Simulation summary

1. WSeTe in P6_3mc, As_Se, 1 in 8: rVV10 a-axis length 3.487 angstrom, cell length c 13.51 angstrom, average distance from the dopant site to its 3 nearest neighbors 2.563 angstrom, lattice volume change on a per-atom basis -0.485 %
2. α-PbF2, Ga_Pb, 1 in 8: PBEsol (remark: doubtful) a-axis length 6.362 angstrom
3. C, Li_C in a sheet, 1 in 32: PBE a-axis length 2.476 angstrom, vertical height h between the lowest and highest atoms 1.625 angstrom, average distance from the dopant site to its 3 nearest neighbors 2.059 angstrom, areal strain based on area per atom 0.637 %
4. CoNiSi4 in C2/m: PBE a-axis length 12.62 angstrom, unit cell dimension b 3.799 angstrom, cell length c 6.598 angstrom, volumetric mass density 4.902 g/cc, nearest-neighbor distance averaged over all atoms 2.313 angstrom, β (conventional cell) 99.94 deg
5. Zn8S7Se in P3m1: PBEsol a-axis length 3.812 angstrom, cell length c 24.94 angstrom
6. RuMoP in P31m: PBE a-axis length 6.063 angstrom, cell length c 3.879 angstrom
7. ZrSiC2 in R3m: PBEsol a-axis length 3.286 angstrom, cell length c 16.86 angstrom, volumetric mass density 4.529 g/cc, nearest-neighbor distance averaged over all atoms 1.972 angstrom, shortest interatomic distance 1.899 angstrom
8. AlIn2P2Sb in P3m1: PBEsol a-axis length 4.213 angstrom, cell length c 20.70 angstrom
9. Al2O3 in R3m: r²SCAN a-axis length 3.002 angstrom, cell length c 17.32 angstrom
10. WTaS3Te in P3m1: r2SCAN+rVV10 a-axis length 3.341 angstrom, cell length c 12.71 angstrom
11. spinel MgRh2O4 in Fd-3m, In substituting for Mg, 1 in 8: PBE a-axis length 8.665 angstrom, average distance from the dopant site to its 4 nearest neighbors 2.155 angstrom, lattice volume change on a per-atom basis 1.408 %
12. CoMnB4 in Pmm2, Ru_Co, 1 in 4: PBEsol a-axis length 2.798 angstrom, unit cell dimension b 4.393 angstrom, cell length c 3.791 angstrom, average distance from the dopant site to its 8 nearest neighbors 2.143 angstrom, lattice volume change on a per-atom basis 2.151 %
13. Ge5Si3 in P3m1: PBE a-axis length 3.986 angstrom, cell length c 13.08 angstrom
14. CuCo in P-6m2: PBE a-axis length 2.503 angstrom, cell length c 4.260 angstrom, volumetric mass density 8.797 g/cc, nearest-neighbor distance averaged over all atoms 2.503 angstrom, shortest interatomic distance 2.503 angstrom
15. alpha-GeTe in R3m: PBE a-axis length 4.227 angstrom, cell length c 10.91 angstrom [measured: a = 4.156, c = 10.663 Å (rhombohedral)]
16. 15R-SiC in R3m, As_C (site 2 of 5), 1 in 20: PBEsol a-axis length 3.117 angstrom, cell length c 38.28 angstrom, average distance from the dopant site to its 4 nearest neighbors 2.217 angstrom, lattice volume change on a per-atom basis 3.698 %
17. TiNi4GeO8 in F-43m, N_O (next to 1 Ge), 3.12% N: PBEsol (remark: not the ground state) a-axis length 8.226 angstrom, mean distance between the dopant and the closest atom 1.881 angstrom, lattice volume change on a per-atom basis -0.252 %
18. NbSe2, two-dimensional structure: PBEsol a-axis length 3.417 angstrom, nearest-neighbor distance averaged over all atoms 2.586 angstrom, vertical height h between the lowest and highest atoms 3.343 angstrom, average distance d_avg from Se to the 3 nearest atoms 2.586 angstrom
19. AgCu in R-3m: r²SCAN a-axis length 2.776 angstrom, cell length c 13.11 angstrom, volumetric mass density 9.764 g/cc, nearest-neighbor distance averaged over all atoms 2.709 angstrom, shortest interatomic distance 2.709 angstrom [measured: AgCu (amorphous): density = 9.75 g/cm³ (metallic glass)]
20. TiSn3S8 in R-3m, I substituting for S (next to 3 Sn), 6.25% I: PBEsol a-axis length 7.413 angstrom, cell length c 17.36 angstrom, average distance from the dopant site to its 3 nearest neighbors 2.979 angstrom, lattice volume change on a per-atom basis 3.538 %
21. Sn2Ge6S3Se5 in Pm: rev-vdW-DF2 a-axis length 8.656 angstrom, unit cell dimension b 3.916 angstrom, cell length c 11.18 angstrom, volumetric mass density 5.103 g/cc, nearest-neighbor distance averaged over all atoms 2.549 angstrom, β (conventional cell) 90.07 deg
22. VBC in P-6m2: LDA a-axis length 2.750 angstrom, cell length c 3.341 angstrom, volumetric mass density 5.597 g/cc, nearest-neighbor distance averaged over all atoms 1.827 angstrom, shortest interatomic distance 1.588 angstrom
23. NiTiSi2 in P4/mmm, Zr_Ti, 1 in 8: PBEsol a-axis length 3.789 angstrom, cell length c 3.531 angstrom, average distance from the dopant site to its 12 nearest neighbors 2.692 angstrom, lattice volume change on a per-atom basis 1.887 %
24. TaP in P-6m2, Te substituting for P, under -1.2% of biaxial strain in the (0001) plane, 25% Te: PBE a-axis length 3.281 angstrom, cell length c 3.538 angstrom, average distance from the dopant site to its 6 nearest neighbors 2.669 angstrom, lattice volume change on a per-atom basis 5.003 %
25. rhombohedral perovskite AlBiO3: PBEsol a-axis length 5.362 angstrom, cell length c 13.25 angstrom, volumetric mass density 8.575 g/cc, nearest-neighbor distance averaged over all atoms 1.974 angstrom, shortest interatomic distance 1.882 angstrom [measured: a = 5.375, c = 13.391 Å (powder), density = 8.201 g/cm³ (perovskite, from unit-cell volume)]
26. GaInSeTe in P3m1, Sb_Te (next to 3 Ga), 1 in 8: PBE+D3(BJ) a-axis length 4.084 angstrom, cell length c 16.52 angstrom, average distance from the dopant site to its 3 nearest neighbors 2.612 angstrom, lattice volume change on a per-atom basis -0.444 %
27. Sc3Y2N5 in Immm, C_N (site 1 of 3), 10% C: PBE a-axis length 3.313 angstrom, unit cell dimension b 4.719 angstrom, cell length c 16.64 angstrom, average distance from the dopant site to its 6 nearest neighbors 2.391 angstrom, lattice volume change on a per-atom basis 1.080 %
28. ferroelectric orthorhombic ZrO2, Nb_Zr, 12.5% Nb: PBEsol a-axis length 5.241 angstrom, unit cell dimension b 5.033 angstrom, cell length c 5.063 angstrom, average distance from the dopant site to its 7 nearest neighbors 2.108 angstrom, lattice volume change on a per-atom basis -0.928 %
29. NbHfN2 in P3m1, Ti_Hf, 1 in 9: PBEsol a-axis length 3.015 angstrom, cell length c 5.476 angstrom, average distance from the dopant site to its 6 nearest neighbors 2.213 angstrom, lattice volume change on a per-atom basis -0.955 %
30. WSnO5 in Cm, In_Sn (site 2 of 3), 1 in 6: r²SCAN a-axis length 12.48 angstrom, unit cell dimension b 7.157 angstrom, cell length c 7.220 angstrom, average distance from the dopant site to its 5 nearest neighbors 2.161 angstrom, lattice volume change on a per-atom basis 0.266 %
31. TaNaS3 in Pm-3m: LDA a-axis length 4.747 angstrom, volumetric mass density 4.658 g/cc, nearest-neighbor distance averaged over all atoms 2.570 angstrom, average distance d_avg from S to the 2 nearest atoms 2.374 angstrom
32. Te in Pm-3m: PBEsol a-axis length 3.153 angstrom, volumetric mass density 6.760 g/cc, nearest-neighbor distance averaged over all atoms 3.153 angstrom, average distance d_avg from Te to the 6 nearest atoms 3.153 angstrom [measured: Te (hcp): density = 6240 kg/m³]